Computed values

Zn7S6Se [R3m, #160]
functional: r2SCAN meta-GGA
remark: without LO-TO splitting
top zone-centre optical mode: 340 cm^-1

VNb2Rh3 [P4/mmm]
functional: SevenNet-l3i5 (machine-learned potential)
G_H: 54.18 GPa
Young's modulus (Voigt–Reuss–Hill average): 150.7 GPa
elastic stiffness constant C11: 318.9 GPa
elastic stiffness constant C12: 159.8 GPa
elastic stiffness constant C13: 205.2 GPa
elastic stiffness constant C33: 285.2 GPa

intermetallic Hf3TaRh2 [P4/mmm, #123]
functional: rev-vdW-DF2
electronic density of states near the Fermi level (within about 0.2 eV): 0.665 states/eV per atom

CaPtCN [P4/nmm]
functional: SCAN
electronic density of states near the Fermi level (within about 0.2 eV): 0.181 states/eV per atom

CuO [P42/mmc], -1.2% uniaxial strain along [001]
functional: DFT-LDA
mean atomic volume: 10.3 Å3/atom
experiment: unstrained CuO (C2/c): volume = 10.13 Å³/atom (diffraction)

intermetallic LiZrCu4 [F-43m, #216]
functional: PET-MAD-S 1.6 (machine-learned potential)
mean atomic volume: 13.7 Å3/atom

alpha-perfluoromethane [C2/c, #15], at 1 gigapascals
functional: HSE06+D3
calculated smallest valence-to-conduction band gap at the same k-point: 12.15 eV

ordered Hf0.5Zr0.5O2 [Pc, #7]
functional: vdW-DF
remark: doubtful: it includes the strain energy of another functional's geometry
ΔH_f: -3.68 eV/atom

intermetallic Pd2Au [Immm, #71]
functional: AM05
electronic density of states near the Fermi level (within about 0.2 eV): 1.503 states/eV per atom
avg. Fermi velocity v_F: 2.694 10⁵ m/s

vanadium gallium carbide V3GaC2 [P63/mmc, #194]
functional: SOGGA11
ΔH_f: -0.70 eV/atom

Cd2Zn4SeS5 [P1, #1], +3% strain applied along the [001] axis
functional: r2SCAN meta-GGA
length of lattice vector a: 6.765 Å
lattice parameter b: 6.817 Å
c-axis lattice parameter: 7.068 Å
ρ: 4.546 g/cm3
average nearest-neighbor distance ⟨d_NN⟩: 2.382 Å
minimum first-shell coordination distance d_min of S: 2.325 Å

AlInTe2 [I222]
functional: r2SCAN meta-GGA
remark: doubtful: the gap is so narrow that the bands may be crossed or inverted
calculated bandgap: 0.06 eV

Zn3Hg3SeTe5 [Pmm2, #25]
functional: PET-OMat-S+D3(BJ) (machine-learned potential)
bulk modulus B: 45 GPa

strontium difluoride [P42/mnm, #136]
functional: r2SCAN meta-GGA
mean atomic volume: 19.4 Å3/atom
experiment: SrF2 (Fm-3m): volume = 15.54 Å³/atom (diffraction)

BaAu2SiTe4 [I222, #23]
functional: WC
mean atomic volume: 31.2 Å3/atom

PdAuNiSn2 [P3m1], -0.5% biaxial strain in the (10-10) plane
functional: MS-PBEl
electronic density of states near the Fermi level (within about 0.2 eV): 0.400 states/eV per atom

Sn6Si3Ge [R3m], +1% uniaxial strain along [11-20], other dimensions held
functional: HSE06 hybrid DFT
ΔE vs. the undeformed cell: 1.139 meV/atom
uniaxial stress (tension positive): 1.241 GPa

intermetallic IrRuCu2Al4 [Cmm2, #35]
functional: DFT (PBEsol)
mean atomic volume: 13.2 Å3/atom

Pb3GeO4 [I4mm, #107]
functional: HLE16
calculated smallest valence-to-conduction band gap at the same k-point: 2.670 eV

lithium fluorosulfate [C2/m, #12]
functional: DD-RSH-CAM
calculated bandgap: 12.05 eV

M'-LuTaO4 [P2/c]
functional: r2SCAN meta-GGA
static dielectric constant κ: 18.0
experiment: static permittivity = 16.2 (M'-type fergusonite, P2/a, ceramic, 300 K, infrared reflectivity fit)

Ge5C3 [Cm, #8]
functional: HSE06 hybrid DFT
electronic density of states near the Fermi level (within about 0.2 eV): 0.097 states/eV per atom

intermetallic Nb2Pt [I4/mcm, #140], at 3 gigapascals
functional: PET-MAD-S 1.6 (machine-learned potential)
remark: without LO-TO splitting
top zone-centre optical mode: 271 cm^-1

In4AlSb3As2 [Imm2]
functional: HSE06 hybrid DFT
CBM effective mass: 0.03 m0